| compound | symmetry | system | observed | functional | remark | result |
|---|---|---|---|---|---|---|
| LuCo3B2 | P6/mmm | - | - | revPBE | - | net magnetization 0.00 μ_B/atom |
| BaMnF4 | Cmc21 | - | a = 4.219, b = 15.098, c = 6.001 Å (245 K, diffraction, on the paper's own axes) | rev-vdW-DF2 | - | cell parameter a 4.256 Å; b 15.062 Å; c-axis lattice parameter 5.949 Å |
| CsSbS2 | P21/c | - | a = 7.715, c = 7.059 Å (structure determination, on the paper's own axes) | r2SCAN+D4 | - | cell parameter a 7.680 Å; b 9.834 Å; c-axis lattice parameter 7.108 Å; β 101.80 ° |
| Re2P | Pnma | - | volume 13.62 Å³/atom (diffraction) | r2SCAN+rVV10 | - | average volume per atom 13.6 Å3/atom |
| BiCuOSe | P4/nmm | - | - | RPBE | - | E_f -0.54 eV per atom |
| perovskite KMgF3 | - | - | - | RPBE | - | highest Γ-point phonon frequency including LO-TO splitting 481 cm^-1 |
| B2 ScRu | - | - | a = 3.203 Å (CsCl type) | rev-vdW-DF2 | - | cell parameter a 3.186 Å |
| Rb2CO3 | P21/c | - | - | DFT-PBE | - | cell parameter a 5.970 Å; b 10.159 Å; c-axis lattice parameter 7.710 Å; β 95.33 ° |
| K3NaSn3Se8 | P4/nbm | - | - | r2SCAN+rVV10, corrected for spin-orbit coupling | - | E_f -0.92 eV per atom |
| chalcopyrite-type ZnGeP2 | - | - | highest zone-centre phonon 399 cm⁻¹ (optical phonon spectroscopy) | vdW-DF-cx | without LO-TO splitting | highest optical phonon frequency at Γ 386 cm^-1 |
| GaBr3 | P21/c | - | GaBr3 (phase not stated): formation enthalpy -92.4 kcal/mol (298 K) | r2SCAN0 | - | E_f -1.02 eV per atom |
| alpha-Sm | R-3m | - | - | BEEF-vdW | 4f moments left out | net magnetization 0.00 μ_B/atom |
| rock-salt EuTe | Fm-3m | - | EuTe (Fm-3m): highest zone-centre phonon 110 cm⁻¹ (at 5 K, by far-infrared transmission, on a film) | HSEsol | without LO-TO splitting | highest optical phonon frequency at Γ 107 cm^-1 |
| defect chalcopyrite CdGa2S4 | I-4 | - | smallest direct gap 3.44 eV (optical absorption) | r2SCAN-L | - | theoretical smallest direct gap 2.47 eV |
| half-Heusler HoNiSb | - | - | volume 20.46 Å³/atom (diffraction) | AM05 | - | average volume per atom 20.2 Å3/atom |
| Sm2Mn3Sb4S12 | C2/m | - | optical gap 1.5 eV | DFT-HSE06 | 4f levels left out | theoretical smallest direct gap 2.06 eV |
| CsSnI3 | Pnma | on the r2SCAN+rVV10 structure | - | G0W0 and the Wannier-Mott model, for the lowest exciton, which may be dark or indirect | it relaxed far from the starting structure; with the binding by the Wannier–Mott model | theoretical optical energy gap 1.51 eV |
| BaTm2ZnO5 | Pnma | - | static permittivity 16.1 (at 9.9 GHz) | DFT (LDA) | - | static dielectric constant κ 18.0 |
| orthorhombic SiS2 | Ibam | - | a = 5.564 Å (structure determination, on the paper's own axes) | AM05 | it relaxed far from the starting structure | cell parameter a 9.401 Å; b 16.843 Å; c-axis lattice parameter 5.549 Å |
| beta-LiGaO2 | - | on the r2SCAN structure | band gap 5.2 eV | QSGW | - | theoretical VBM–CBM gap 7.78 eV |
| GGG (Gd3Ga5O12) | - | - | band gap 5.7 eV (garnet, 298 K) | DFT-HSE06 | - | theoretical VBM–CBM gap 5.17 eV |
| Sm2O3 | C2/m | - | a = 14.16, b = 3.621, c = 8.84 Å (powder X-ray diffraction, on the paper's own axes) | DFT (LDA) | - | cell parameter a 13.915 Å; b 3.577 Å; c-axis lattice parameter 8.717 Å; β 99.53 ° |
| GdRh2Si2 | I4/mmm | - | - | vdW-DF3-opt2 | - | spin magnetic moment μS on the gadolinium atom 7.00 μB |
| LiEuPSe4 | Ama2 | - | a = 10.559, b = 10.415, c = 6.492 Å (crystal structure refinement, on the paper's own axes) | DFT-PBE | - | cell parameter a 9.776 Å; b 9.952 Å; c-axis lattice parameter 7.537 Å |